Calculations on the (110) surface of Fe4CoGa [No. 123] with DFT-r2SCAN yield a surface energy of 2.00 J m⁻².
Calculations on Ni2FeSbO6 [No. 146] with r²SCAN+U yield a volumetric mass density of 6.20 g/cm^3 and an E_compound − E_competing phases of 21 meV atom⁻¹.
Calculations on the (211) surface of TiTaRu2 [No. 225] with DFT-r2SCAN yield a WF of 3.96 eV.
Calculations on Zn2Fe2OTe3 [No. 115] with the RPA on the spins' coupling (on r²SCAN+U's orbitals) yield a FM stabilisation energy in the random-phase approximation (RPA) of -149 meV per magnetic atom.
With DFT-r2SCAN, we obtain for perovskite GdGaO3 an energy gain of the most stable altermagnetic configuration over the lowest non-altermagnetic one of -0.6 meV per magnetic atom.
Calculations on K4P2O6·4H2O [No. 9] with r²SCAN+rVV10 yield a K0 of 37 GPa.
Calculations on Al2CS [No. 122] (compare: mixture) with LDA against the same mixture relaxed again yield an energy above the competing phase assemblage in the local-density approximation of -25 meV atom⁻¹.
With DFT-r2SCAN, we obtain for ZrTi2N3 [No. 71] a volumetric mass density of 6.08 g/cm^3, an E_compound − E_competing phases of 61 meV atom⁻¹, a cohesive energy (E_coh) of 6.79 eV atom⁻¹ and a total density of states (TDOS) at EF of 0.40 per eV per atom.
With DFT-r2SCAN, we obtain for Zr2TcIn [No. 123] an E_form of -0.46 eV atom⁻¹.
Calculations on the (001) surface of KGe3As3 [No. 62] with r²SCAN+rVV10 yield an ionisation energy of 3.19 eV.
Calculations on Ti3CAs [Cmcm] with a learned potential, quasi-harmonic to first order, on a structure that the potential relaxed and DFT didn't yield a direction-averaged linear CTE at room temperature (MLIP) of 7.3 10⁻⁶/K, a mean linear thermal expansion coefficient from 300 to 1000 K predicted by a machine-learning potential of 8.3 10⁻⁶/K, a thermodynamic Grüneisen parameter at room temperature computed with a machine-learned interatomic potential of 1.46, a thermal pressure coefficient αK_T at room temperature (MLIP) of 3.62 MPa/K, an axial thermal expansivity along a at room temperature using a machine-learned force field of 6.6 10⁻⁶/K and a linear thermal expansivity parallel to b at room temperature (machine-learned force field) of 9.4 10⁻⁶/K.
Calculations on the (31-1) surface of Cd2Sn2Sb3P [No. 5] with r²SCAN+rVV10 yield a surface energy of 0.55 J m⁻².
With DFT-r2SCAN, we obtain for Nb10C7 [No. 12] a rigidity modulus of 137 GPa and a Young's modulus of 345 GPa.
With diffusion Monte Carlo on cohesion (with LDA's fixed nodes, against r²SCAN), we obtain for Ca3Al2P4 [No. 15] a DMC correction to E_coh of -0.16 eV atom⁻¹.
Calculations on CaBeSi2Sb4 [No. 82] with DFT-r2SCAN yield a net magnetic moment μ of 0.00 μ_B/atom.
With DFT-r2SCAN, we obtain for Mn5Al2B2 [Cmce] a calculated energy gap of 0.00 eV.
Calculations on the (511) surface of MnNi4 [No. 65] with DFT-r2SCAN yield a WF of 4.70 eV.
Calculations on ZrRhBi [No. 216] with DFT-r2SCAN yield a net magnetic moment μ of 0.00 μ_B/atom.
Calculations on Ba4Mo3O10 [I4/mmm] with DFT-r2SCAN yield a rigidity modulus of 72 GPa and a Young's modulus of 187 GPa.
With DFT-r2SCAN, we obtain for the (001) surface of CaB2C2 [No. 140] a WF of 1.30 eV.
With derived from diffusion Monte Carlo on cohesion (with LDA's fixed nodes) and from the RPA on formation and cohesion (on r²SCAN's orbitals), we obtain for Na6OTe2 [No. 164] a RPA underestimate of E_coh of 0.08 eV atom⁻¹.
With DFT-r2SCAN, we obtain for YCuSn2 [No. 11] a volumetric mass density of 7.07 g/cm^3, an E_compound − E_competing phases of 92 meV atom⁻¹, a cohesive energy (E_coh) of 4.05 eV atom⁻¹ and a total density of states (TDOS) at EF of 0.17 per eV per atom.
Calculations on Ti2PdCu2 [P4/nmm] with DFT-r2SCAN yield an E_form of -0.32 eV atom⁻¹.
Calculations on Pd2MnSn [No. 225] with DFT-r2SCAN yield a mean atomic volume of 16.3 Å³ per atom. Experimentally, Pd2MnSn (Fm-3m) has a volume of 16.25 Å³/atom (diffraction).
Calculations on CaBe2Ge2-type BaPt2As2 with DFT-r2SCAN yield a mean atomic volume of 21.1 Å³ per atom.
Calculations on MgSiAsP [No. 24] with DFT-HSE06 yield a calculated energy gap of 1.85 eV.
With DFT-r2SCAN, we obtain for the (01-18) surface of Sc2SeS [R3m] a surface energy of 1.00 J m⁻².
Calculations on the (101) surface of BeAlH5 [No. 4] with DFT-r2SCAN yield a surface energy of 0.29 J m⁻².
With DFT-r2SCAN, we obtain for the (20-3) surface of Zr4Zn2O [No. 12] a WF of 3.61 eV.
Calculations on pyrite-type CuS2 with DFT-r2SCAN yield a net magnetic moment μ of 0.00 μ_B/atom.
With DFT-r2SCAN, we obtain for MnGaAl2 [No. 139] a volumetric mass density of 5.07 g/cm^3, an E_compound − E_competing phases of 23 meV atom⁻¹, a cohesive energy (E_coh) of 3.50 eV atom⁻¹ and a total density of states (TDOS) at EF of 0.33 per eV per atom.
With DFT-r2SCAN, we obtain for the (221) surface of cubic SrNbO3 a surface energy of 1.42 J m⁻².